Compound, Space group, Case, Functional, Remark, Result, measured
trigonal Na2PdCl6, P-31m, -, vdW-DF-cx, -, net magnetic moment 0.00 μB per atom, -
tetragonal RbLu4In5, P4/mmm, -, PBE, -, net magnetic moment 0.00 μB per atom, -
tetragonal LaSnSb2, P4/nmm, -, r²SCAN, -, net magnetic moment 0.00 μB per atom, -
BaAlGe, P-6m2, (0001) surface, r2SCAN+rVV10, -, surface energy 0.93 J/m², -
triclinic Cd2(PO4)(OH), P-1, -, r2SCAN+rVV10, -, density 4.88 g/cm³; cohesive energy 4.36 eV/atom, -
calcite CaCO3, -, -, DD-r2SCANH, -, calculated band gap 9.66 eV, -
cubic K(PF6)Kr, F-43m, -, HSE06, -, calculated least direct gap 8.77 eV, -
monoclinic NaVTeO5, P21/c, -, r²SCAN, -, formation energy -1.97 eV per atom, -
CsCl-type RuSi, Pm-3m, (110) surface, r2SCAN+rVV10, -, work function 5.05 eV, -
GaP, -, -, r2SCAN+rVV10, -, volume 20.1 Å³ per atom, volume 20.24 Å³/atom (diffraction)
rhombohedral ThNF, R-3m, -, r²SCAN, -, formation energy -3.13 eV per atom, -
alpha-CsHF2, I4/mcm, -, r2SCAN+rVV10, -, volume 17.7 Å³ per atom, -
"MgO: MgO with 1 B and 2 H added, and 1 Mg removed, in charge state +1, structure f500dc", -, -, our DFT code (PBEsol), -, energy from the start -3.44 eV, -
monoclinic Tb2W2Si2C(001), C2/m, -, PBE, -, adsorption energy of H by PBE -0.79 eV; adsorption energy of N by PBE -0.96 eV; adsorption energy of H less that of N by PBE 0.17 eV, -
orthorhombic LaYNi3, Aem2, -, r²SCAN, -, density 7.39 g/cm³; energy above competing phases 27 meV/atom; cohesive energy 4.70 eV/atom; states at Fermi level 0.77 per eV per atom, -
Si_(1−x)Ge_x (x = 45%) doped with 10^15.1 cm⁻³ Ga and grown at 600 °C, -, -, VASP (PBEsol), "in holes, at the solubility limit", log10 of the doping limit per cm³ 20.22, -